* MoHfLi2O6 [R3], uniaxial strain ∥ [0001]: -0.5%: PBEsol mean atomic volume 10.5 Å^3/atom
* Co3PdFe3 [R3]: PBEsol mean atomic volume 11.5 Å^3/atom
* Ru2FeSn [Fm-3m], +2.4% biaxial strain in the (001) plane: SevenNet-l3i5 (machine-learned potential) mean atomic volume 14.9 Å^3/atom; vs expt.: unstrained Ru2FeSn (Fm-3m): volume 14.91 Å³/atom (diffraction)
* M'-YTaO4 [P2/c], -1.5% biaxial strain in the (001) plane: MACE-MPA-0 (machine-learned potential) mean atomic volume 12.5 Å^3/atom; vs expt.: unstrained YTaO4 (P2/c): volume 12.21 Å³/atom (diffraction)
* Al2In4As3Sb3 [Amm2], at p = 3 GPa: AM05 mean atomic volume 23.0 Å^3/atom
* half-Heusler NiMnSb [F-43m], +1.2% uniaxial strain along [001]: PBEsol mean atomic volume 16.5 Å^3/atom; vs expt.: unstrained NiMnSb (F-43m): volume 17.29 Å³/atom (diffraction)
* Ag2BaO2 [P-3m1]: r²SCAN mean atomic volume 17.5 Å^3/atom
* Sn2Cu3Ni3 [R-3m], at p = 2.5 GPa: PBE mean atomic volume 13.5 Å^3/atom
* Pd4GeSi [P-6m2]: PBE mean atomic volume 14.9 Å^3/atom
* CoRuSi4 [R-3m], at p = 2.5 GPa: PET-OMat-S (machine-learned potential) mean atomic volume 13.8 Å^3/atom
* hexagonal Nd2O3, biaxially strained by +1.5% in the (0001) plane: PBEsol mean atomic volume 14.8 Å^3/atom; vs expt.: unstrained Nd2O3 (P321): volume 15.35 Å³/atom (diffraction)
* ErCo2Ni3In [Pnma]: PBE mean atomic volume 14.2 Å^3/atom
* In4BP5 [Cm], biaxially strained by -1% in the (001) plane: r²SCAN mean atomic volume 22.1 Å^3/atom
* BaAuBi [P63/mmc], at 1 GPa: SevenNet-0 (machine-learned potential) mean atomic volume 32.9 Å^3/atom; vs expt.: BaAuBi (P63/mmc) at ambient pressure: volume 31.84 Å³/atom (diffraction)
* CsSbP2 [Fd-3m]: PBEsol mean atomic volume 48.0 Å^3/atom
* BiP [R3m]: PBEsol mean atomic volume 24.8 Å^3/atom